{"compound": "Li₈S₃O", "space_group": "Pm-3m, cubic", "method": "GGA-PBEsol", "Debye temperature derived from elastic moduli [K]": 579.0}
{"compound": "MgTi₂", "space_group": "P6₃/mmc, hexagonal", "system": "on the lattice of Ti2Ga", "method": "GGA-PBE", "remark": "doubtful", "net magnetic moment μ [μB/atom]": 0.2}
{"compound": "ordered Ti₀.₅Zr₀.₅C", "space_group": "I4₁/amd, tetragonal", "method": "PET-MAD-S 1.6 (machine-learned potential)", "isotropic shear modulus μ (Hill approximation) [GPa]": 162.6, "Young's modulus (Voigt–Reuss–Hill average) [GPa]": 389.8, "elastic stiffness c11 [GPa]": 450.3, "elastic stiffness c12 [GPa]": 89.44, "elastic stiffness c13 [GPa]": 97.78, "elastic stiffness c33 [GPa]": 471.1}
{"compound": "AlBP2", "space_group": "R3m", "method": "GGA-PBEsol", "calculated density [g/cm³]": 2.619, "mean nearest-neighbor separation [Å]": 2.076, "unit cell dimension a [Å]": 3.504, "cell parameter along the c axis [Å]": 17.84, "avg. 1NN shell distance (P site) [Å]": 2.133}
{"compound": "ordered AlAs₀.₇₅P₀.₂₅", "space_group": "P-43m, cubic", "method": "GGA-PBEsol", "formation energy from the elements [eV per atom]": -0.5}
{"compound": "α-cristobalite SiO₂", "space_group": "P4₁2₁2, tetragonal", "system": "at 6 GPa", "method": "PET-OMAD-S (machine-learned potential)", "isotropic shear modulus μ (Hill approximation) [GPa]": 39.14, "Young's modulus (Voigt–Reuss–Hill average) [GPa]": 91.43, "elastic stiffness c11 [GPa]": 84.77, "elastic stiffness c12 [GPa]": 36.61, "elastic stiffness c13 [GPa]": 20.89, "elastic stiffness c33 [GPa]": 87.62, "experimental value": "SiO2 (P41212) at ambient pressure: C11 59.4 GPa (single crystal, Brillouin scattering); SiO2 (P43212) at ambient pressure: C12 3.8 GPa (Brillouin scattering), C13 -4.4 GPa (Brillouin scattering), C33 42.4 GPa (Brillouin scattering); SiO2 (low cristobalite, P41212) at ambient pressure: Young's modulus 65 GPa (296 K); SiO2 (α-cristobalite, P41212) at ambient pressure: shear modulus 39.1 GPa (298 K, Voigt-Reuss-Hill average)"}
{"compound": "NiYSb", "space_group": "F-43m, cubic", "method": "LDA (VWN)", "calculated bandgap [eV]": 0.3}
{"compound": "Li", "space_group": "Fm-3m", "method": "revPBE", "cell volume per atom [Å³ per atom]": 21, "experimental value": "volume 21.35 Å³/atom (diffraction)"}
{"compound": "B2 RuSc", "space_group": "Pm-3m, cubic", "system": "-0.5% biaxial strain in the (001) plane", "method": "LDA", "average DOS within approximately ±0.2 eV of the Fermi level [states/eV per atom]": 0.854, "Fermi-surface average of vF [10⁵ m/s]": 5.504, "polarization-averaged intraband plasma energy [eV]": 7.710, "in-plane Drude plasma frequency [eV]": 7.713, "c-axis Drude plasma frequency [eV]": 7.704, "orientationally averaged ρλ figure of merit [10⁻¹⁶ Ω m²]": 6.174}
{"compound": "rock salt ZrN", "space_group": "Fm-3m, cubic", "system": "at 10 GPa", "method": "optB88-vdW", "cell volume per atom [Å³ per atom]": 12, "experimental value": "ZrN (Fm-3m) at ambient pressure: volume 11.99 Å³/atom (diffraction)"}
{"compound": "NiIn₂", "space_group": "I4/mcm, tetragonal", "method": "GGA-PBEsol", "ρ(300 K) [μΩ-cm]": 10}
{"compound": "cubic SnMg₂", "system": "on the lattice of Mg2Pb", "method": "WC", "average DOS within approximately ±0.2 eV of the Fermi level [states/eV per atom]": 0.085}
{"compound": "fcc Ag", "system": "+1.5% biaxial strain in the (001) plane", "method": "GGA-PBEsol", "remark": "doubtful: the k-mesh, or the interpolation on it, may be too coarse", "calculated density [g/cm³]": 10.72, "mean nearest-neighbor separation [Å]": 2.851, "minimum first-shell distance around Ag [Å]": 2.851, "strain along the (001) plane normal [%]": -2.542, "experimental value": "unstrained Ag (Fm-3m): density 10.5 g/cm³ (bulk)"}
{"compound": "RuZr₂B", "space_group": "P6₃/mmc, hexagonal", "method": "GGA-PBEsol", "cell volume per atom [Å³ per atom]": 16}
{"compound": "trigonal YOF", "system": "at 10 GPa", "method": "GGA-PBEsol", "unit cell dimension a [Å]": 3.693, "cell parameter along the c axis [Å]": 18.32, "calculated density [g/cm³]": 5.707, "mean nearest-neighbor separation [Å]": 2.245, "minimum first-shell distance around O [Å]": 2.200, "longest O bond length in the first coordination shell [Å]": 2.219, "experimental value": "YOF (rhombohedral, R-3m) at ambient pressure: a = 3.797, c = 18.89 Å (hexagonal axes, stoichiometric), density 5.23 g/cm³ (powder, X-ray density, X-ray diffraction)"}
{"compound": "Ga₂InAs₃", "space_group": "I-4m2, tetragonal", "method": "GGA-PBEsol", "elastic stiffness c44 [GPa]": 44.94, "Poisson's ratio νH in the Hill approximation": 0.266, "Vickers hardness HV from an empirical formula [GPa]": 5.313, "polycrystalline longitudinal elastic wave velocity vl [km/s]": 4.511, "transverse sound velocity vt of the polycrystalline aggregate [km/s]": 2.549, "Debye temperature derived from elastic moduli [K]": 290.7}